Simulation summary

Task: estimate the GGA-PBEsol result for tetragonal Au1 La2 Sr1 (space group P4mm) (remark: without LO-TO splitting).
Answer: highest optical phonon frequency at Γ 113 cm^-1

Task: estimate the PET-OMat-S (machine-learned potential) result for trigonal C1 N4 Ti2 W3 (space group P3m1) (remark: without LO-TO splitting).
Answer: highest optical phonon frequency at Γ 673 cm^-1

Q: What does PET-OMAD-S (machine-learned potential) give for monoclinic ordered Na$_{0.5}$Li$_{0.5}$HS (space group C2) (remark: without LO-TO splitting)?
A: The highest optical phonon frequency at Γ is 2527 cm^-1.

Task: estimate the PET-OMAD-S (machine-learned potential) result for orthorhombic B1 In1 P1 Sb1 (space group Pmm2) (remark: without LO-TO splitting).
Answer: highest optical phonon frequency at Γ 762 cm^-1

Q: What does SG4 give for orthorhombic ordered In$_{0.5}$Ga$_{0.5}$As$_{0.25}$Sb$_{0.75}$ (space group Pmm2) ((100) biaxial strain, ε$_∥$ = +2%, ε$_⊥$ = 0) (remark: without LO-TO splitting)?
A: The highest optical phonon frequency at Γ is 213 cm^-1.

In experiments on MgCO3 (R-3c) at ambient pressure, the highest zone-centre phonon is 1446 cm⁻¹ (single crystal, Raman).
Q: What does r²SCAN give for calcite-type MgCO$_3$ (P = 5 GPa) (remark: without LO-TO splitting)?
A: The highest optical phonon frequency at Γ is 1483 cm^-1.

Task: estimate the PET-OMAD-S (machine-learned potential) result for YSbO4 (space group Cmmm) (remark: without LO-TO splitting).
Answer: highest optical phonon frequency at Γ 725 cm^-1

Task: estimate the MACE-MPA-0 (machine-learned potential) result for orthorhombic Bi1 Se1 Zr1 (space group Immm) (remark: without LO-TO splitting).
Answer: highest optical phonon frequency at Γ 202 cm^-1